NiAs-type MoN [P63/mmc] | PBE+rVV10L | average volume per atom 10.1 Å³ per atom [experiment: MoN (P63mc): volume 10.01 Å³/atom (diffraction)]
rhombohedral MoSTe [R3m], (0001) plane strained biaxially by +2.4% | vdW-DF-cx | lowest Γ-point phonon frequency excluding acoustic modes (imaginary reported as negative) 160.5 1/cm